{"formula": "tetragonal tungstic oxide", "sg": "P4/nmm, no. 129", "experiment": "WO3 (P21/c): band gap 2.75 eV (crystalline)", "xc": "GW (G₀W₀@PBE)", "calculated energy band gap [eV]": 1.58}
{"formula": "rhombohedral CdO6SiZn3", "sg": "R3m, no. 160", "xc": "HSE", "calculated energy band gap [eV]": 1.92}
{"formula": "NbV2Pd3", "sg": "P4/mmm", "xc": "OFR2", "calculated energy band gap [eV]": 0.00}
{"formula": "tetragonal AgBS2", "sg": "I-42d, no. 122", "case": "(001) in-plane biaxial strain of -3%, no out-of-plane cell relaxation", "xc": "HSE", "calculated energy band gap [eV]": 2.81}
{"formula": "rhombohedral scandium lead tin oxide (Sc2PbSnO6)", "sg": "R3, no. 146", "xc": "optB88-vdW", "calculated energy band gap [eV]": 2.28}
{"formula": "La2NiO2", "sg": "I4/mmm", "xc": "HSE", "calculated energy band gap [eV]": 0.00}
{"formula": "orthorhombic As2In3Sb", "sg": "Pmn21, no. 31", "xc": "HLE17", "calculated energy band gap [eV]": 0.00}
{"formula": "rhombohedral magnesium mercury zinc sulfide (MgHgZn2S4)", "sg": "R3m, no. 160", "xc": "DD-RSH-CAM", "calculated energy band gap [eV]": 2.47}
{"formula": "hexagonal C3NbSi2", "sg": "P63mc, no. 186", "xc": "HSE12+SOC", "calculated energy band gap [eV]": 0.00}
{"formula": "hexagonal palladium monotelluride", "case": "under uniaxial strain of -1.2% in the [1-100] direction", "experiment": "unstrained PdTe (P63/mmc): band gap 0 eV (a metal, no gap)", "xc": "HSE", "calculated energy band gap [eV]": 0.00}
{"formula": "P2Te5", "sg": "Fdd2", "xc": "HSE", "calculated energy band gap [eV]": 1.00}
{"formula": "BaSrSn2S6", "sg": "Amm2", "xc": "HSE", "calculated energy band gap [eV]": 0.94}